Calculated properties

Task: estimate the PBEsol+DMFT result for NiFe8Pt [Cmmm].
Answer: largest lasting moment of a d shell in the paramagnet 2.077 μB and largest instantaneous moment of a d shell 2.496 μB

Q: What does rVV10 give for C5H9NO6S [P-1] (-1.5% uniaxial strain along [001])?
A: The volume is 10 Å³ per atom.
Experimentally, unstrained C5H9NO6S (P-1) has a volume of 10.08 Å³/atom (295 K, diffraction).

Task: estimate the DFT-r2SCAN result for Cs4TiVF10 [C2/m].
Answer: magnetic moment 0.2 μB per atom

Q: What does rev-vdW-DF2 give for AuGaSTe [R3m] (remark: without LO-TO splitting)?
A: The highest zone-center phonon is 230 cm⁻¹.

Task: estimate the SevenNet-l3i5 (machine-learned potential) result for VRh7 [P-6m2] (on the lattice of VCo7).
Answer: shear modulus (Hill average) 127.9 GPa, Young's modulus (Hill average) 318.6 GPa, elastic constant C11 426.8 GPa, elastic constant C12 184.9 GPa, elastic constant C13 31.65 GPa and elastic constant C33 530.0 GPa

Task: estimate the DFT-HSE06 result for Nb2Ni [Fmmm] (Fmmm order).
Answer: calculated band gap 0.0 eV

Q: What does DFT-r2SCAN give for Co5Ir [P4/mmm] (-1.5% biaxial strain in the (001) plane, other dimensions held)?
A: The density of states within about 0.2 eV of the Fermi level is 0.852 states/eV per atom, the spin polarisation near the Fermi level is -58.57 % and the largest spin moment on one atom is 1.977 μB.

Q: What does DFT-HSE06 give for Zn2Pb3SnS6 [P3m1]?
A: The calculated band gap is 0.0 eV.

Q: What does DFT-HSE06 give for rubidium hexafluorouranate(IV) [P-62m]?
A: The magnetic moment is 0.2 μB per atom.

Task: estimate the DFT-r2SCAN result for Ta3NbO10 [P1] (+3% uniaxial strain along [100]).
Answer: longest distance from O to its first shell of neighbours 2.200 Å and mean transverse strain -0.764 %

Task: estimate the DFT-PBEsol result for Mn6Al5Ge [Cmmm].
Answer: density 6.053 g/cm³, mean distance to the nearest neighbour 2.472 Å, lattice constant a 4.144 Å, lattice constant b 12.46 Å, lattice constant c 5.707 Å and mean distance from the Mn site to its 14 nearest neighbours 2.686 Å

Q: What does DFT-PBEsol give for Nb2Mo2CN3 [P3m1] (at 6 GPa)?
A: The volume is 10 Å³ per atom.

Q: What does DFT-PBEsol give for Co2MnAl4 [I4mm] (remark: not the ground state; doubtful)?
A: The formation energy is -0.3 eV per atom.

Q: What does DFT-PBEsol give for wurtzite gallium arsenide (+3% biaxial strain in the (11-20) plane)?
A: The energy relative to the unstrained cell is 17.83 meV/atom and the mean in-plane stress, positive in tension is 4.121 GPa.

Q: What does HSE06+D3 give for Sc2H2FBr3 [P3m1]?
A: The electron effective mass is 2.05 electron masses.

Q: What does SevenNet-0+D3(BJ) (machine-learned potential) give for C4H10N4S2 [P2_1/c]?
A: The volume is 9 Å³ per atom.

Task: estimate the GFN1-xTB (tight binding) result for Ti4CN3 [Cmmm] (-1.6% uniaxial strain along [010]).
Answer: volume 9 Å³ per atom

Task: estimate the TASK result for BaTiPb2O6 [P4mm].
Answer: calculated band gap 0.9 eV

Task: estimate the EAM (force field) result for Ag2AuCu5 [Imma].
Answer: bulk modulus 117 GPa

Q: What does SCAN give for TiNi4Au [F-43m]?
A: The density of states within about 0.2 eV of the Fermi level is 0.615 states/eV per atom.

Q: What does DFT-PBEsol give for Al3PtAu2 [P4/mmm]?
A: The formation energy is -0.5 eV per atom.

Task: estimate the DFT-PBEsol result for Co3Ge2S2 [R-3m] (+6.75% shear strain between [0001] and [1-100]).
Answer: magnetic moment 0.1 μB per atom

Q: What does DFT-PBEsol give for LiAgSiSSe2 [P2_1]?
A: The formation energy is -0.6 eV per atom.

Q: What does MACE-MPA-0 (machine-learned potential) give for Pb2TiSnO6 [Fm-3m]?
A: The formation energy is -2.0 eV per atom.